First-principles data

* KSc2Se6 (#71): r2SCAN+rVV10 ΔH_f -1.29 eV atom⁻¹
* Eu2CuS3 (Cmcm): PBE D_calc 5.80 g/cc, energy relative to the most stable decomposition products -48 meV atom⁻¹, cohesive energy per atom 4.36 eV atom⁻¹, Fermi-level density of states 1.36 per eV per atom [experiment: Eu2CuS3 (orthorhombic, Pnma): density 5.85 g/cm³ (X-ray density)]
* Li2SiZn (#194): r²SCAN volume per atom 15.6 Å3/atom [experiment: Li2SiZn (P-3m1): volume 16.06 Å³/atom (diffraction)]
* FeSc2O4(OH) (R3m): r²SCAN D_calc 3.84 g/cc, energy relative to the most stable decomposition products 50 meV atom⁻¹, cohesive energy per atom 5.99 eV atom⁻¹
* RbBaFe2O3N (P-1): r²SCAN volume per atom 16.6 Å3/atom
* CuO5Pb4 (#11): r²SCAN volume per atom 20.9 Å3/atom
* LuSI (Pmmn): r2SCANh calculated bandgap energy 3.63 eV
* MgO6SnTi2 (#147): r2SCAN+rVV10 compression modulus 63 GPa
* ordered chalcopyrite P2SnZn: r2SCANh calculated minimum direct band gap 1.80 eV, D_calc 4.54 g/cc, energy relative to the most stable decomposition products -27 meV atom⁻¹ [experiment: band gap 1.45 eV (chalcopyrite, 300 K, direct, undoped), density 4.52 g/cm³ (chalcopyrite, 298 K, X-ray)]
* F6Fr2Ti (#225): HSE06 calculated minimum direct band gap 7.42 eV, D_calc 4.90 g/cc, energy relative to the most stable decomposition products -69 meV atom⁻¹
* C2CdO4 (#14): HSE06 ΔH_f -1.22 eV atom⁻¹
* NO2 (P1), no spin: r2SCAN+rVV10 D_calc 2.01 g/cc, cohesive energy per atom 3.64 eV atom⁻¹ [experiment: NO2 (solid, Im-3): density 1.979 g/cm³ (78 K)]
* CrMnO4Rb2 (#82): r²SCAN maximum local moment m_max 3.82 μB, J_s 0.26 T
* Bi2Ge2Se5 (#164): r2SCAN+rVV10 magnetic moment per atom 0.00 μ_B/atom
* CsS3Ta (#36): PBE volume per atom 30.0 Å3/atom
* TlMoO3 (P4mm), u: 3.2, double counting: following, kelvin: 600: PBEsol+DMFT at 600 K with U = 3.2 eV, paramagnetic DMFT-calculated electronic gap of the paramagnet 0.0 eV, mass enhancement m*/m from DFT+DMFT 2.3, coefficient of the T-linear electronic heat capacity per formula unit in DMFT 14.1 mJ/(mol K²), maximum single-axis long-lived local moment of the paramagnetic phase from DMFT 0.6 μB, maximum instantaneous local moment along a single axis (DMFT) 1.61 μB